First-principles data

- chromium(III) tantalate (space group C2/m): r2SCAN+U volume 12.5 Å³/atom
- thallium manganese scandium sulfide Tl₃MnSc₃S₈ (space group R3̄m): HSE06 hybrid DFT computed band gap 0.22 eV
- scandium gallium nitride ScGa₃N₄ (space group Cm): r2SCAN shifted to the HSE06 gap onset of direct absorption at 1 per μm 3.48 eV, computed onset above band gap 0.09 eV, onset of direct absorption at 10 per μm 4.38 eV, direct absorption at 589 nm 0.00 per μm, efficiency of an ideal solar cell 0.5 μm thick by direct absorption 1.3 %
- Sc₃Se₃S (space group I4₁32): r2SCAN meta-GGA interband ε2 (0.5 eV) 13, interband ε2 (0.75 eV) 5.6, interband ε2 (1 eV) 2.3, interband ε2 (1.25 eV) 1.1, interband ε2 (1.5 eV) 0.83, interband ε2 (2 eV) 0.81
- MnSe5 (space group P2/m): r2SCAN+rVV10 shifted to the HSE06 gap refractive index at long wavelengths 5.03, electronic permittivity 25.3, refractive index at 589 nm 5.00, birefringence at long wavelengths 1.180, birefringence at 589 nm 0.442, onset of direct absorption at 1 per μm 0.81 eV
- intermetallic La₅Zn₂Al (space group I4/mcm): r2SCAN meta-GGA formation energy -0.26 eV/atom
- TiMn2Fe (space group F-43m): r2SCAN meta-GGA interband ε2 (0.5 eV) 46, interband ε2 (0.75 eV) 47, interband ε2 (1 eV) 56, interband ε2 (1.25 eV) 65, interband ε2 (1.5 eV) 45, interband ε2 (2 eV) 30
- intermetallic CaNi₄Sn (space group F4̄3m): r2SCAN meta-GGA plasma frequency 3.44 eV, rms Fermi velocity 2.81 ×10⁵ m/s, resistivity times mean free path 12.0 ×10⁻¹⁶ Ω m²
- TlH₂F₃ (space group C2/c): HSE06 hybrid DFT computed band gap 5.84 eV
- Ti₁₆C₅N₃ (space group Cm): r2SCAN meta-GGA elastic constant (C46) 1.8 GPa
- Cs₂RbIF₆ (space group P1̄): r2SCAN meta-GGA formation energy -2.35 eV/atom
- intermetallic SrIrCuAl₅ (space group Imm2): r2SCAN meta-GGA colour CIELAB (L*) 81, colour CIELAB (a*) 3, colour CIELAB (b*) 3, colour CIELAB (C*) 4
- Na2Mn2O3 (space group P43212): r2SCAN+U shifted to the HSE06 gap refractive index at long wavelengths 1.86, electronic permittivity 3.45, refractive index at 589 nm 1.96, birefringence at long wavelengths 0.008, birefringence at 589 nm 0.022, onset of direct absorption at 1 per μm 2.35 eV
- V₄NiGeC₂ (space group P6̄m2): r2SCAN meta-GGA elastic constant (C11) 356 GPa, elastic constant (C12) 125 GPa, elastic constant (C13) 155 GPa, elastic constant (C33) 343 GPa, elastic constant (C44) 94.6 GPa
- strontium indium selenide SrIn₂Se₄ (space group I422): r2SCAN+rVV10 shifted to the HSE06 gap refractive index at long wavelengths 2.53, electronic permittivity 6.41, refractive index at 589 nm 2.75, birefringence at long wavelengths 0.221, birefringence at 589 nm 0.291, onset of direct absorption at 1 per μm 2.71 eV
- Rb2MgHgF6 (space group Fm-3m): r2SCAN meta-GGA volume 15.7 Å³/atom
- Ba3Sr2Mg3 (space group Immm): r2SCAN meta-GGA magnetisation 0.005 T, spin polarisation at Fermi level 13 %
- strontium nickel arsenide SrNi₃As₂ (space group C2/m): r2SCAN meta-GGA elastic constant (C44) 48.9 GPa, elastic constant (C55) 52.0 GPa, elastic constant (C66) 18.3 GPa, elastic constant (C15) -14.5 GPa, elastic constant (C25) 9.6 GPa, elastic constant (C35) 9.5 GPa
- CdPaCl6 (space group R-3): r2SCAN+rVV10 shifted to the HSE06 gap onset of direct absorption at 1 per μm 4.67 eV, computed onset above band gap 1.67 eV, onset of direct absorption at 10 per μm 6.23 eV, direct absorption at 589 nm 0.00 per μm, efficiency of an ideal solar cell 0.5 μm thick by direct absorption 0.6 %
- SbAsF₈ (space group P2₁/m): r2SCAN+rVV10 quadrupole coupling size (As) 233 MHz, highest NQR line (As) 132 MHz
- tungsten(IV) selenide (space group P6̄m2): r2SCAN+rVV10 hole mass (in the ab plane) 0.87 m_e, hole mass (along c) 1.7 m_e; vs experiment: WSe2 (1H monolayer, P63/mmc): hole mass = 0.42 m_e (monolayer, doped, scanning SET compressibility); WSe2 (2H (Bernal-stacked) bilayer, P63/mmc): hole mass = 0.38 m_e (few layers, 2 layers, scanning SET compressibility)
- SrPd6SiAs3 (space group P-6m2): r2SCAN meta-GGA colour CIELAB (L*) 77, colour CIELAB (a*) 1, colour CIELAB (b*) 6, colour CIELAB (C*) 6
- intermetallic RuRh₂Al₈ (space group Immm): r2SCAN meta-GGA field gradient Vzz (Ru) -5.20 ×10²¹ V/m², field gradient's asymmetry (Ru) 0.35, quadrupole coupling size (Ru) 57.8 MHz, highest NQR line (Ru) 16.9 MHz, field gradient Vzz (Rh) 6.75 ×10²¹ V/m², field gradient's asymmetry (Rh) 0.71
- calcium uranium sulfide Ca₂US₄ (space group Pbam): r2SCAN meta-GGA site moments (U) 1.90 μB